First-principles data

r2SCAN run on ordered HgSe₀.₂₅Te₀.₇₅ (Pm) finished: volumetric mass density = 7.712 g/cm^3, nearest-neighbor distance averaged over all atoms = 2.760 Å, a-axis lattice constant = 7.514 Å, cell length b = 4.578 Å, c-axis lattice parameter = 7.914 Å, lattice angle β of the conventional cell = 90.04 degrees
r2SCAN run on Ti₂Zr₄O₃ (C2/m) finished: volumetric mass density = 6.323 g/cm^3, nearest-neighbor distance averaged over all atoms = 2.227 Å, a-axis lattice constant = 5.499 Å, cell length b = 9.527 Å, c-axis lattice parameter = 5.099 Å, lattice angle β of the conventional cell = 90.38 degrees
r2SCAN run on LiGaSe₂ (lithium gallium selenide) (I-42d) finished: volumetric mass density = 4.173 g/cm^3, nearest-neighbor distance averaged over all atoms = 2.447 Å, a-axis lattice constant = 5.872 Å, c-axis lattice parameter = 10.83 Å, ⟨d_NN⟩ (Li site, 4-fold coordination) = 2.546 Å; vs lab value: a = 5.863, c = 10.732 Å (single crystal, 296 K, single-crystal X-ray diffraction); LiGaSe2 (Pna21): density 4.24 g/cm³ (single crystal, calculated from X-ray cell)
r2SCAN run on ordered Ga₀.₅Al₁.₅NAs (Cmm2) finished: volumetric mass density = 4.303 g/cm^3, nearest-neighbor distance averaged over all atoms = 2.091 Å, a-axis lattice constant = 7.061 Å, cell length b = 7.174 Å, c-axis lattice parameter = 5.006 Å, ⟨d_NN⟩ (As site, 5-fold coordination) = 2.581 Å
r2SCAN run on ordered Mg₀.₄Zn₀.₆S₀.₂Se₀.₈ (R3m) finished: volumetric mass density = 4.200 g/cm^3, nearest-neighbor distance averaged over all atoms = 2.440 Å, a-axis lattice constant = 4.044 Å, c-axis lattice parameter = 49.63 Å, ⟨d_NN⟩ (Mg site, 4-fold coordination) = 2.511 Å
PBEsol run on PtPd₂Te₆ (R-3) finished: volumetric mass density = 9.008 g/cm^3, nearest-neighbor distance averaged over all atoms = 2.692 Å, a-axis lattice constant = 6.995 Å, c-axis lattice parameter = 15.31 Å, average distance d_avg from Pd to the 6 nearest atoms = 2.699 Å, average distance d_avg from Pt to the 6 nearest atoms = 2.691 Å
r2SCAN run on SbAl₃P₄ (P3m1) finished: volumetric mass density = 2.960 g/cm^3, nearest-neighbor distance averaged over all atoms = 2.401 Å, a-axis lattice constant = 3.891 Å, c-axis lattice parameter = 13.97 Å, ⟨d_NN⟩ (Sb site, 4-fold coordination) = 2.758 Å
r2SCAN run on RhScH₆ (R-3m) finished: volumetric mass density = 4.373 g/cm^3, nearest-neighbor distance averaged over all atoms = 1.711 Å, a-axis lattice constant = 4.206 Å, c-axis lattice parameter = 11.44 Å, ⟨d_NN⟩ (Sc site, 12-fold coordination) = 2.306 Å
r2SCAN run on InNi₂Sc (Fm-3m) finished: volumetric mass density = 7.646 g/cm^3, nearest-neighbor distance averaged over all atoms = 2.694 Å, a-axis lattice constant = 6.221 Å, ⟨d_NN⟩ (Sc site, 8-fold coordination) = 2.694 Å
r2SCAN run on ZnSrSb (P6₃/mmc) finished: volumetric mass density = 5.500 g/cm^3, nearest-neighbor distance averaged over all atoms = 2.904 Å, a-axis lattice constant = 4.502 Å, c-axis lattice parameter = 9.451 Å, ⟨d_NN⟩ (Zn site, 3-fold coordination) = 2.599 Å
r2SCAN+D3(BJ) run on WVSe₃Te (P3m1) finished: volumetric mass density = 7.666 g/cm^3, nearest-neighbor distance averaged over all atoms = 2.540 Å, a-axis lattice constant = 3.368 Å, c-axis lattice parameter = 13.21 Å, ⟨d_NN⟩ (V site, 6-fold coordination) = 2.572 Å
r2SCAN run on InScCO (R-3m) finished: volumetric mass density = 5.566 g/cm^3, nearest-neighbor distance averaged over all atoms = 2.223 Å, a-axis lattice constant = 3.433 Å, c-axis lattice parameter = 32.92 Å, ⟨d_NN⟩ (In site, 4-fold coordination) = 2.207 Å
r2SCAN+rVV10 run on ZrSSe (Pmn2₁) finished: volumetric mass density = 4.537 g/cm^3, nearest-neighbor distance averaged over all atoms = 2.600 Å, a-axis lattice constant = 3.735 Å, cell length b = 6.459 Å, c-axis lattice parameter = 12.27 Å, ⟨d_NN⟩ (Zr site, 6-fold coordination) = 2.629 Å
r2SCAN run on HfMo2TiN2 (Pm) finished: volumetric mass density = 9.709 g/cm^3, nearest-neighbor distance averaged over all atoms = 2.112 Å, a-axis lattice constant = 4.787 Å, cell length b = 3.002 Å, c-axis lattice parameter = 5.313 Å, lattice angle β of the conventional cell = 91.31 degrees
r2SCAN run on Ir2CoNiCu2Al6 (I4mm) finished: volumetric mass density = 8.669 g/cm^3, nearest-neighbor distance averaged over all atoms = 2.518 Å, a-axis lattice constant = 4.135 Å, c-axis lattice parameter = 17.72 Å, average distance d_avg from Co to the 8 nearest atoms = 2.482 Å, average distance d_avg from Ni to the 8 nearest atoms = 2.482 Å
r2SCAN run on Ca₃BeO₄ (I-42m) finished: volumetric mass density = 3.094 g/cm^3, nearest-neighbor distance averaged over all atoms = 1.930 Å, a-axis lattice constant = 5.400 Å, c-axis lattice parameter = 7.112 Å, ⟨d_NN⟩ (Ca site, 4-fold coordination) = 2.258 Å
r2SCAN run on Rh₂TiV₃ (P4mm) finished: volumetric mass density = 8.151 g/cm^3, nearest-neighbor distance averaged over all atoms = 2.573 Å, a-axis lattice constant = 2.994 Å, c-axis lattice parameter = 9.236 Å, mean distance between the V site and its first-shell neighbors = 2.760 Å
r2SCAN run on ordered ZnSe₀.₇₅S₀.₂₅ (P-43m) finished: volumetric mass density = 5.029 g/cm^3, nearest-neighbor distance averaged over all atoms = 2.392 Å, a-axis lattice constant = 5.595 Å, average distance d_avg from S to the 4 nearest atoms = 2.362 Å, average distance d_avg from Se to the 4 nearest atoms = 2.444 Å
PBEsol run on NaBiS₂ (sodium bismuth sulfide) (Pm) finished: volumetric mass density = 5.265 g/cm^3, nearest-neighbor distance averaged over all atoms = 2.664 Å, a-axis lattice constant = 4.024 Å, cell length b = 4.024 Å, c-axis lattice parameter = 5.767 Å, lattice angle β of the conventional cell = 90.09 degrees
r2SCAN run on Cu₄SO₃ (I-42m) finished: volumetric mass density = 5.634 g/cm^3, nearest-neighbor distance averaged over all atoms = 1.951 Å, a-axis lattice constant = 4.275 Å, c-axis lattice parameter = 10.78 Å, average distance d_avg from O to the 4 nearest atoms = 1.983 Å, average distance d_avg from S to the 4 nearest atoms = 2.160 Å
r2SCAN+rVV10 run on Sn₃CdO₄ (Pmm2) finished: volumetric mass density = 6.612 g/cm^3, nearest-neighbor distance averaged over all atoms = 2.167 Å, a-axis lattice constant = 3.748 Å, cell length b = 7.674 Å, c-axis lattice parameter = 4.650 Å, ⟨d_NN⟩ (Cd site, 4-fold coordination) = 2.264 Å
r2SCAN run on KHS (potassium hydrosulfide) (I4mm) finished: volumetric mass density = 1.583 g/cm^3, nearest-neighbor distance averaged over all atoms = 1.853 Å, a-axis lattice constant = 4.532 Å, c-axis lattice parameter = 7.369 Å, ⟨d_NN⟩ (K site, 10-fold coordination) = 3.224 Å; vs lab value: KHS (R-3m): density 1.69 g/cm³
PBEsol run on CuTi (Pmma) finished: volumetric mass density = 6.769 g/cm^3, nearest-neighbor distance averaged over all atoms = 2.609 Å, a-axis lattice constant = 4.388 Å, cell length b = 2.641 Å, c-axis lattice parameter = 4.717 Å, ⟨d_NN⟩ (Cu site, 12-fold coordination) = 2.675 Å; vs lab value: CuTi (amorphous): density 6.25 g/cm³
r2SCAN run on Au2ZnSnSTe3 (Cm) finished: volumetric mass density = 7.096 g/cm^3, nearest-neighbor distance averaged over all atoms = 2.536 Å, a-axis lattice constant = 8.563 Å, cell length b = 8.746 Å, c-axis lattice parameter = 7.531 Å, lattice angle β of the conventional cell = 124.5 degrees